LDA gives CdMgSSe [P3m1] (+1.5% uniaxial strain along [1-100], other dimensions held) a calculated Eg (direct) of 1.215 eV.
r2SCAN+rVV10 gives h-BN [P63/mmc] (+3% uniaxial strain along [0001], other dimensions held) a calculated Eg (direct) of 4.296 eV. In the lab, BN (hexagonal (h-BN), P63/mmc) shows a smallest direct gap of 6.45 eV (film, doped, 300 K, photocurrent excitation spectroscopy).
HSE06 predicts that cubic GeHfO3 [Pm-3m, no. 221] has a calculated Eg (direct) of 2.905 eV.
PBEsol predicts that double perovskite TaScBa2O6 has a calculated Eg (direct) of 3.105 eV. Experiment gives it a band gap of 4.66 eV (powder, diffuse reflectance).
PBE+D3(BJ) gives tetragonal PbSi5N8 [I-4, no. 82] a calculated Eg (direct) of 2.385 eV.
GW (G0W0@PBE) predicts that monoclinic ordered Sn0.5Ge0.25Si0.25O2 [Pm, no. 6] (+1.5% biaxial strain in the (001) plane) has a calculated Eg (direct) of 2.559 eV.
rev-vdW-DF2 predicts that cubic PbSn3Te4 [Pm-3m, no. 221] has a calculated Eg (direct) of 0.197 eV.
HSE06@PBE gives a two-dimensional crystal of InSb3Se4Te2 a calculated Eg (direct) of 1.286 eV.
PBE gives rhombohedral ordered Ge0.2Si0.8C [R3m, no. 160] a calculated Eg (direct) of 2.685 eV.
B3LYP predicts that tetragonal TiBaO2S [P4/mmm, no. 123] has a calculated Eg (direct) of 2.117 eV.
HSE06@PBE gives trigonal ordered MgPb2S2.5Se0.5 [P3m1, no. 156] (on the lattice of Mg2Cd4S5Se) a calculated Eg (direct) of 1.360 eV.
HSE06@PBE gives orthorhombic ordered Cd0.875Hg0.125Se0.75Te0.25 [Amm2, no. 38] a calculated Eg (direct) of 0.978 eV.
PBE gives tetragonal AlSi2NbO8 [I-4m2, no. 119] a calculated Eg (direct) of 3.457 eV.
HSE06 gives trigonal SnMgN2 [P3m1, no. 156] a calculated Eg (direct) of 0.634 eV. Experimentally, SnMgN2 (alloy, Fm-3m) has a band gap of 2.3 eV.
PBEsol predicts that AgNbO3 [Pm-3m] has a calculated Eg (direct) of 1.574 eV. As measured, AgNbO3 (Pbcm) has a band gap of 2.8 eV (polycrystal, UV-vis absorption).
r2SCAN gives orthorhombic tridymite (SiO2) [C2221, no. 20] (-0.8% uniaxial strain along [100]) a calculated Eg (direct) of 6.352 eV. In experiments on unstrained SiO2 (P42/mnm), the optical gap is 8.75 eV (single crystal, 290 K, optical absorption threshold).
rev-vdW-DF2 predicts that hexagonal ordered W0.5Mo0.5Se2 [P-6m2, no. 187] (-1.2% biaxial strain in the (0001) plane) has a calculated Eg (direct) of 1.379 eV. Measurements on unstrained W0.5Mo0.5Se2 (alloy, P63/mmc) find a smallest direct gap of 1.56 eV (optical absorption at room temperature).
GW (G0W0@PBEsol) gives In2GaAlO6 [R3] (+2% uniaxial strain along [0001]) a calculated Eg (direct) of 3.774 eV.
PBE+D3(BJ) gives monoclinic P2TeO8 [C2/m, no. 12] a calculated Eg (direct) of 1.054 eV.
PBE0@PBE gives NaLaHf2O6 [P4/mmm] (at 9 GPa) a calculated Eg (direct) of 6.306 eV.
HSEsol gives zircon-type LuVO4 [I41/amd] (+4.5% uniaxial strain along [001]) a calculated Eg (direct) of 4.213 eV. In experiments on unstrained LuVO4 (I41/amd), the band gap is 3.79 eV (normal-incidence reflectance maximum).
HSE06@PBE gives defect chalcopyrite In2CdSe4 a calculated Eg (direct) of 1.725 eV. As measured, In2CdSe4 (I-4) has a smallest direct gap of 1.49 eV (β, absorption edge).
rSCAN gives SrC2-II [C2/c, no. 15] (-1% uniaxial strain along [001]) a calculated Eg (direct) of 2.970 eV.
HSE06@PBE predicts that rutile GeO2 [P42/mnm, no. 136] (+1.12% shear strain between [110] and [001]) has a calculated Eg (direct) of 3.431 eV. In experiments on unstrained GeO2 (rutile, P42/mnm), the band gap is 4.6 eV.
GFN1-xTB (tight binding) gives trigonal ordered MoS1.5Se0.5 [P3m1, no. 156] (+3.6% shear strain between [11-20] and [0001]) (remark: doubtful: it relaxed to a cell whose proportions differ from the given one's by over 8%) a calculated Eg (direct) of 0.936 eV.
rev-vdW-DF2 predicts that trigonal AlBN2 [P-3m1, no. 164] has a calculated Eg (direct) of 2.016 eV.
r2SCAN predicts that monoclinic ordered Mg0.2Zn0.8O [Cm, no. 8] (+0.5% biaxial strain in the (100) plane) has a calculated Eg (direct) of 1.594 eV. As measured, Mg0.2Zn0.8O (alloy, Fm-3m) has a smallest direct gap of 4.73 eV (film, abstract says band gap).
LAK predicts that SiGe5N8 [I-4] (+1.5% biaxial strain in the (001) plane) has a calculated Eg (direct) of 2.832 eV.
LDA predicts that monoclinic ordered In0.75Ga0.25Te0.5Se0.5 [Cm, no. 8] (-0.5% uniaxial strain along [100]) (remark: doubtful: the gap is so narrow that the bands may be crossed or inverted) has a calculated Eg (direct) of 0.147 eV.
PBE0@PBE gives cubic BiLiCs2Br6 [Fm-3m, no. 225] (-1% uniaxial strain along [111]) a calculated Eg (direct) of 4.798 eV.
vdW-DF-cx gives tetragonal TiSnBa2O6 [P4/mmm, no. 123] (+1% biaxial strain in the (110) plane) a calculated Eg (direct) of 2.050 eV.
HSE06@PBE gives monoclinic ordered AgTa0.5Nb0.5O3 [C2, no. 5] (on the lattice of Na2TaNbO6) a calculated Eg (direct) of 3.991 eV.